Crystal, Space group, Case, measured, Theory, Remark, Mean atomic volume [A^3/atom]
SnGe4S3Te2, "R3m, #160", (0001) in-plane biaxial strain of +1.6%, -, DFT (r2SCAN), -, 24.9
C4H6As10, "P21/c, #14", under 0.5 GPa, -, r2SCAN+D3(BJ), -, 16.7
ZrSc2Ti3Sn3, "Amm2, #38", -, -, PET-MAD-S 1.6 (machine-learned potential), doubtful: it relaxed to a cell whose proportions differ from the given one's by over 8%, 21.4
RuSi3O8, Immm, -, -, DFT (PBEsol), -, 8.5
C18H10Br2N2O4, "P21/c, #14", under 1 GPa, "C18H10Br2N2O4 (P21/c) at ambient pressure: volume = 11.16 Å³/atom (300 K, diffraction)", PET-MAD-S 1.6+D3(BJ) (machine-learned potential), -, 10.4
RbBrF, "I4/mmm, #139", -, -, TM, -, 25.9
SbTeSe4, "C2/c, #15", -, -, r2SCAN+D3(BJ), -, 26.8
SrLiAs, "P63/mmc, #194", -, "SrLiAs (Pnma): volume = 23.13 Å³/atom (295 K, diffraction)", r2SCAN0, -, 23.6
Na2Ga2SeTe3, "Fmm2, #42", (010) in-plane biaxial strain of -1.2%, -, DFT (PBEsol), -, 26.0
HfZrSn2As2, I-4m2, -, -, DFT (PBEsol), -, 21.0
TaMo2B2, "P4/mbm, #127", -, -, HISS, -, 11.5
CrCoF6, "R-3, #148", -, -, DFT (r2SCAN), -, 11.6
Pd3In, "Pm-3m, #221", under uniaxial strain of +1.6% in the [111] direction, -, vdW-DF3-opt1, -, 15.9
BaNaNiF6, "C2, #5", -, -, DFT (PBEsol), -, 15.6
BaMgBiF, P4/nmm, -, -, SOGGA, -, 25.7
V4W, "R-3m, #166", -, -, PET-OMat-S (machine-learned potential), -, 14.0
Cd2TeSO8, P-4m2, at 0.5 GPa, -, DFT (PBEsol), doubtful: the cell may not be fully relaxed, 26.6
NaIn3As2Se2, P-4m2, -, -, DFT (LDA), -, 28.6
Pd7Sn3, "C2/m, #12", (001) in-plane biaxial strain of +1%, -, PET-OMat-S (machine-learned potential), -, 17.1
SnInO4, "I-4m2, #119", -, -, PET-OMat-S (machine-learned potential), -, 15.1
In3Al2GaN5P, Cm, -, -, PET-OMat-S (machine-learned potential), -, 14.8
Zr2WTi2C5, "R-3m, #166", under 4 GPa, -, hybrid DFT (HSE06), -, 11.0
Mn2GeSe4, I-42m, -1.6% uniaxial strain along [001], unstrained Mn2GeSe4 (Pnma): volume = 23.35 Å³/atom (diffraction), DFT (r2SCAN), doubtful: it relaxed to a cell whose proportions differ from the given one's by over 8%, 26.4
Ta3NbRu4, I4/mmm, -0.8% uniaxial strain along [110], -, DFT (PBEsol), -, 15.5